Ag₃Sn₅P₆ [I4̄3m] / r2SCAN+rVV10 / bulk modulus 63 GPa
HfCu [P4/nmm], (110) slab / DFT (r2SCAN) / surface energy 1.90 J/m2
MgAl₄SiP₆ [I2₁2₁2₁] / Boltzmann equation in r2SCAN / ratio of the best direction's lattice thermal conductivity to the worst's at 300 K by the Boltzmann equation in r2SCAN 1.43 / lattice thermal conductivity in its worst direction at 300 K by the Boltzmann equation in r2SCAN 32.76 W/(m K) / mean width of the phonons, as a share of their frequency, at 300 K by the Boltzmann equation in r2SCAN 0.35 % / mean lattice thermal conductivity in r2SCAN at 300 K 41.2 W/(m K)
Nb3O7F [Pmmn] / hybrid DFT (HSE06) / calculated least direct gap 4.81 eV / density 5.08 g/cm³ / energy above competing phases 15 meV/atom [experimental value: Nb3O7F (orthorhombic, Cmmm): density = 4.37 g/cm³ (calculated from X-ray cell)]
lithium chromite [Pnma] / r2SCAN+rVV10 / formation energy -2.44 eV/atom
Be₂Nb₂O₇ [P1̄] / DFT (r2SCAN) / magnetic moment 0.00 μB/atom
Ag₂Hg [Immm], (010) slab / DFT (r2SCAN) / surface energy 0.82 J/m2
CsScIBr3 [P21/c] / hybrid DFT (HSE06) / formation energy -1.86 eV/atom
LiInSeS [P3m1], carriers: electrons / hybrid DFT (HSE06) / electron mass in HSE06, in the lightest direction 0.34 mₑ / electron mass in HSE06, in the heaviest direction 0.61 mₑ / assured density-of-states mass of the electrons in HSE06 1.41 mₑ / complexity factor of the electrons in HSE06 6.5 / assured complexity factor of the electrons in HSE06 6.5 / least vertical distance from the electrons' band to the next, near its edge, in HSE06 2.76 eV
MgTeO₄ [I4̄], no spin / DFT (r2SCAN) / density 2.73 g/cm³ / cohesive energy 4.08 eV/atom
YSc2Zr2N5 [C2/m] / DFT (r2SCAN) / formation energy -2.03 eV/atom
lithium metaborate [P2₁/c] / DFT (r2SCAN) / calculated least direct gap 6.25 eV [experimental value: optical gap = 7.56 eV (vacuum-UV transmission cutoff)]
SrTi₂SnO₆ [Fm3̄m] / DFT (r2SCAN) / density 5.52 g/cm³ / energy above competing phases 99 meV/atom / cohesive energy 6.04 eV/atom
iron gallium telluride [P6₃/mmc] / DFT (r2SCAN) / volume 20.6 Å³/atom
rhodium orthovanadate [P2₁2₁2] / r2SCAN+U / density 6.06 g/cm³
ZrCoSb [P6̄2m] / DFT (r2SCAN) / bulk modulus 123 GPa [experimental value: ZrCoSb (F-43m): bulk modulus = 135 GPa]
YAl(BO₃)₂ [R3̄], temperature: 300, grain: 20 / DFT (r2SCAN) / lattice thermal conductivity along c at 300 K by the Boltzmann equation in r2SCAN 9.82 W/(m K)
Cs₃Hf₃Ge₃TaO₁₆ [R3m] / r2SCANh / formation energy -2.78 eV/atom
CaTm5MgS8 [Immm] / DFT (r2SCAN) / formation energy -2.21 eV/atom
MgZnGe2As4 [Pc] / a photodiode's simulation (drift-diffusion, with HSE06's gap and AMSET on r2SCAN's bands) / photodiode bandwidth 21.16 GHz / bandwidth-efficiency product 21.16 GHz / saturation current density 2044.3 A/cm² / quantum efficiency at 670 nm 100 %
Ag₂HgZn₂ [I4/mmm] / r2SCAN+rVV10 / magnetic moment 0.00 μB/atom
YMnAsO₆ [P312] / r2SCAN, at 300 K with vibrations / volume at 300 K with vibrations by r2SCAN 11.30 Å³ per atom
GeSi₂N₄ [P2₁/m] / hybrid DFT (HSE06) / calculated least direct gap 5.40 eV / calculated band gap with spin-orbit coupling 5.25 eV
CoNi3H8 [Pm-3m] / DFT (r2SCAN) / density 6.26 g/cm³ / energy above competing phases 80 meV/atom / cohesive energy 3.04 eV/atom / states at Fermi level 0.16 per eV per atom